First-principles data

At the PBEsol, at 300 K with vibrations, on the crystal relaxed again in that level, PrRu4P12 [Im-3] shows a volume per atom of 15.3 Å3/atom.

At the RPBE level, rock-salt ytterbium(II) telluride shows a volume per atom of 33.0 Å3/atom. As measured, YbTe (Fm-3m) has a volume of 32.31 Å³/atom (diffraction).

According to revPBE+D3, monoclinic K₃Ta₂AsSe₁₁ [Cc] has a volume per atom of 26.3 Å3/atom. Experimentally, it has a volume of 27.78 Å³/atom (diffraction).

At the LDA level, kesterite CZGeSe shows a volume per atom of 20.7 Å3/atom. When Cu2ZnGeSe4 (I-42m) is measured, the volume is 21.73 Å³/atom (diffraction).

At the vdW-DF-cx level, MnSO4 [Cmcm] shows a volume per atom of 12.0 Å3/atom. In the lab, it shows a volume of 12.09 Å³/atom (diffraction).

At the r2SCAN level, orthorhombic Sr₂Si₅N₈ [Pmn2₁] shows a volume per atom of 12.1 Å3/atom.

At the r2SCAN+D4 level, pyrite-type silicon diarsenide shows a volume per atom of 18.2 Å3/atom. When it is measured, the volume is 18.21 Å³/atom (diffraction).

At the BLYP level, monoclinic KSi₂P₃ [C2/c] shows a volume per atom of 24.2 Å3/atom. In the lab, it shows a volume of 22.44 Å³/atom (296 K, diffraction).

At the optB88-vdW level, pyrite-type platinum diantimonide [Pa3̄] shows a volume per atom of 23.6 Å3/atom. Experimentally, it has a volume of 22.28 Å³/atom (diffraction).

According to HSE06, Nd3Ga3Ge2O10S3 [P-62c] has a volume per atom of 15.4 Å3/atom.

At the PBEsol, at 300 K with vibrations, on the crystal relaxed again in that level, rock-salt MnO [Fm-3m] shows a volume per atom of 10.5 Å3/atom. Measurements on it find a volume of 11.02 Å³/atom (diffraction).

At the r2SCANh level, CuAl2-type iron digermanide shows a volume per atom of 14.6 Å3/atom.

According to B3LYP, tetragonal zirconium orthogermanate [I4₁/a] has a volume per atom of 10.7 Å3/atom. Experiment gives it a volume of 10.41 Å³/atom (diffraction).

At the revTPSS level, covellite copper(II) sulphide [P6₃/mmc] shows a volume per atom of 16.7 Å3/atom. Experimentally, CuS (P63/mmc) has a volume of 17.01 Å³/atom (diffraction).

According to HSEsol, C15 LuRh2 [Fd-3m] has a volume per atom of 16.5 Å3/atom. In experiments on it, the volume is 17.04 Å³/atom (diffraction).

According to PBE, cubic LaRu₄P₁₂ [Im3̄] has a volume per atom of 15.7 Å3/atom.

At the r2SCAN+D4 level, pyrochlore yttrium dititanate shows a volume per atom of 11.6 Å3/atom. Measurements on it find a volume of 11.70 Å³/atom (293 K, diffraction).

According to LDA, chalcopyrite silver selenogallate has a volume per atom of 23.5 Å3/atom. As measured, it has a volume of 24.26 Å³/atom (diffraction).

At the rVV10 level, paramelaconite (Cu₄O₃) shows a volume per atom of 12.5 Å3/atom. Experiment gives Cu4O3 (I41/amd) a volume of 12.09 Å³/atom (diffraction).

At the r2SCAN+D4 level, monoclinic sodium iridate [C2/m] shows a volume per atom of 11.2 Å3/atom.

According to revPBE+D3, orthorhombic CsTmZnTe₃ [Cmcm] has a volume per atom of 34.2 Å3/atom. In the lab, it shows a volume of 34.86 Å³/atom (153 K, diffraction).

At the PBEsol, at 300 K with vibrations, on the crystal relaxed again in that level, spinel zinc thiochromite [Fd3̄m] shows a volume per atom of 17.4 Å3/atom. Measurements on ZnCr2S4 (Fd-3m) find a volume of 17.78 Å³/atom (diffraction).

According to HSEsol, TlAsSe2 [P21/c] has a volume per atom of 27.2 Å3/atom. Measurements on it find a volume of 27.29 Å³/atom (293 K, diffraction).

At the OFR2 level, monoclinic copper diphosphide [P2₁/c] shows a volume per atom of 15.8 Å3/atom. Experimentally, CuP2 (P21/c) has a volume of 16.14 Å³/atom (diffraction).